Simulation summary

Formula, Space group, Case, Functional, Remark, Result, experimental value
AgLuTe2, P-3m1, "(10-10)-oriented surface, 11.1 Å film", HSE12s, -, calculated electronic band gap 1.47 eV, -
BiLa2S, R-3m, "(10-10)-oriented surface, 7.6 Å film", SOGGA, -, electronic DOS in a window of about ±0.2 eV centered on the Fermi energy 0.791 states/eV per atom, -
La3RuTe2, I4/mmm, "Ba dopant on a La site (Ba_{La}) (6-fold site), 1 in 15", r2SCAN, -, "a-axis length 4.552 Å; lattice parameter c 18.85 Å; doped-site bond distance d_avg, averaged over the 6 nearest neighbours 3.669 Å; relative change in mean atomic volume 0.889 %", -
B2 RuV, -, "(110)-oriented surface, 12.6 Å film", r2SCAN, -, surface energy 2.46 J m⁻², -
Br6Cs2Ta, Fm-3m, "(110)-oriented surface, 15.1 Å film", r2SCAN, -, electronic DOS in a window of about ±0.2 eV centered on the Fermi energy 1.264 states/eV per atom, -
1T-Te2Ti, P-3m1, "Zr dopant on a Ti site (Zr_{Ti}), 1 in 9", HSE06+D3(BJ), -, substitution energy -0.48 eV, -
Hf2N3Y, P-3m1, "(11-20)-oriented surface, 9.7 Å film", PBEsol, -, surface energy 2.80 J m⁻², -
AlLaMgNi, Cmc21, "(110)-oriented surface, 7.9 Å film", r2SCAN, -, workfunction 4.05 eV, -
Al3As7GaIn3, Imm2, "neutral vacant As site (Vac_{As}) (site 5 of 7), 28-atom cell, from the pure elements", PBEsol, -, ΔEf 2.67 eV, -
Si5Sr3, P31m, "neutral vacant Si site (Vac_{Si}) (8-fold site), 48-atom cell, Si-rich", PET-OMAD-S (machine-learned potential), -, ΔEf 0.65 eV, -
Ba8Sb5Te, I-4, "neutral antisite Te on the Sb sublattice (Te_{Sb}) (site 1 of 2), 28-atom cell", optB88-vdW, "doubtful: the average over energy may be far from the value at the Fermi level itself, and can even change the other way", electronic DOS in a window of about ±0.4 eV centered on the Fermi energy 0.563 states/eV per atom, -
Ag, Im-3m, -, LDA, doubtful, k (589 nm) 2.874, -
ZrNbMo, Imma, "W substituting for Mo, 25% W", PBEsol, -, electronic DOS in a window of about ±0.4 eV centered on the Fermi energy 1.044 states/eV per atom, -
ScFeSi, P4/nmm, "Os substituting for Fe, 1 in 8", HSE06, -, electronic DOS in a window of about ±0.4 eV centered on the Fermi energy 0.455 states/eV per atom, -
BaCuPdSb2, P4/nmm, "(100)-oriented surface, 7.0 Å film", r2SCAN, -, workfunction 3.96 eV, -
PtTe2, P63mc, "2D sheet, 4 layers", rVV10, doubtful, workfunction 4.52 eV, "PtTe2 (1T, P-3m1): work function 4.65 eV (single crystal, (001) face, ultraviolet photoelectron spectroscopy)"
HfTa2Te8Zr, P-3m1, "neutral vacant Ta site (Vac_{Ta}), 36-atom cell, from the pure elements", vdW-DF, doubtful: it includes the strain energy of another functional's geometry, ΔEf 1.16 eV, -
GaPt2Ti, Pmmn, "neutral vacant Ga site (Vac_{Ga}), 32-atom cell, from the pure elements", PBEsol, -, ΔEf 1.38 eV, -
B2NiRu2, P4/mbm, "neutral vacant B site (Vac_{B}), 40-atom cell", PBEsol, -, electronic DOS in a window of about ±0.4 eV centered on the Fermi energy 0.639 states/eV per atom, -
AgCeGe, P63mc, -, PBEsol, -, cell volume per atom 21.6 Å³/atom, volume 22.98 Å³/atom (diffraction)
LiMgBN2, I-4m2, "(100) surface, 7.6 Å film", r2SCAN, -, calculated electronic band gap 2.90 eV, -
CuIn4Ir, Fmmm, "neutral antisite In on the Ir sublattice (In_{Ir}), 24-atom cell", PBEsol, -, electronic DOS in a window of about ±0.4 eV centered on the Fermi energy 0.443 states/eV per atom, -
Co3IrNi, R3m, -, MACE-MPA-0 (machine-learned potential), without LO-TO splitting, highest Γ-point phonon frequency 228 cm-1, -
C6Ta3Ti2V, P-1, "Nb dopant on a Ta site (Nb_{Ta}) (site 2 of 2), 1 in 6", SCAN+rVV10, doubtful: it includes the strain energy of another functional's geometry, substitution energy 0.03 eV, -